tetragonal SnCaAg$_{2}$Se$_{4}$ (I$\bar{4}$2m, no. 121) / GGA-PBEsol / cell volume per atom: 28.4 Å^3/atom
SrCaBi2O6 (R3), -0.75% biaxial strain in the (10-10) plane / rev-vdW-DF2 / cell volume per atom: 15.7 Å^3/atom
tetragonal Al$_{3}$InSb$_{4}$ (I$\bar{4}$2m, no. 121), (100)-plane biaxial strain: -1% / PET-OMAD-S (machine-learned potential) / cell volume per atom: 30.0 Å^3/atom
tetragonal Ru$_{2}$VTiSi$_{4}$ (P4/mmm, no. 123) / HSE / cell volume per atom: 12.8 Å^3/atom
monoclinic Al$_{2}$Ga$_{2}$NP$_{3}$ (C2, no. 5) / GGA-PBEsol / cell volume per atom: 17.4 Å^3/atom
orthorhombic ZnSnO$_{3}$ (zinc metastannate) (Amm2, no. 38) / HSE / cell volume per atom: 16.7 Å^3/atom
rhombohedral Ga$_{3}$BP$_{4}$ (R3m, no. 160) / optB88-vdW / cell volume per atom: 18.7 Å^3/atom
tetragonal Zn$_{4}$CdSSe$_{4}$ (I$\bar{4}$m2, no. 119) / r2SCAN+rVV10 / cell volume per atom: 22.9 Å^3/atom
trigonal RuTa$_{2}$ (P$\bar{3}$m1, no. 164) / PET-OMat-S (machine-learned potential) / cell volume per atom: 16.6 Å^3/atom
monoclinic Zn$_{2}$Ca$_{3}$P$_{4}$ (C2/m, no. 12) / GAM / cell volume per atom: 20.6 Å^3/atom
TiCo4Ge3 (I4/mmm) / r²SCAN (remark: doubtful) / cell volume per atom: 12.2 Å^3/atom
orthorhombic Al$_{4}$RhCu$_{3}$ (Cmmm, no. 65) / DFT-LDA / cell volume per atom: 12.6 Å^3/atom
trigonal NaCsPH (P3m1, no. 156), under an applied pressure of 1 GPa / GGA-PBEsol / cell volume per atom: 24.8 Å^3/atom
TaAu5 (P4/mmm) / GGA-PBEsol / cell volume per atom: 17.0 Å^3/atom
monoclinic PbCaSr$_{2}$Te$_{4}$ (P2/m, no. 10), +0.5% strain applied along the [001] axis / GGA-PBEsol / cell volume per atom: 34.4 Å^3/atom
rhombohedral BiLaMg$_{2}$O$_{6}$ (R$\bar{3}$, no. 148) / r2SCAN+rVV10 / cell volume per atom: 13.6 Å^3/atom
LaAu2ZnGe2 (P-3m1) / GGA-PBEsol / cell volume per atom: 19.4 Å^3/atom
open-framework silicon (Si24), -1.6% strain applied along the [010] axis / GGA-PBEsol / cell volume per atom: 21.4 Å^3/atom [measured: unstrained Si (Fd-3m): volume 20.02 Å³/atom (diffraction)]
wurtzite zinc oxide (P6$_{3}$mc, no. 186) / PBEsol+D3 / cell volume per atom: 11.6 Å^3/atom [measured: volume 11.90 Å³/atom (293 K, diffraction)]
rhombohedral Sn$_{2}$ZrS$_{3}$Se$_{3}$ (R3, no. 146) / HSE06+D3(BJ) / cell volume per atom: 23.4 Å^3/atom
beta-Co2As2O7 (C2/m) / SevenNet-0 (machine-learned potential) / cell volume per atom: 12.4 Å^3/atom [measured: Co2As2O7 (P-1): volume 11.81 Å³/atom (295 K, diffraction)]
trigonal Ga$_{2}$AlPd$_{2}$Y (P$\bar{3}$m1, no. 164) / GGA-PBEsol / cell volume per atom: 17.3 Å^3/atom
tetragonal Sn$_{3}$AgBa (I4mm, no. 107) / PET-OMat-S (machine-learned potential) / cell volume per atom: 29.8 Å^3/atom
monoclinic Ni$_{6}$VTiSc$_{4}$ (C2/m, no. 12), under an applied pressure of 15 GPa / HSE / cell volume per atom: 13.4 Å^3/atom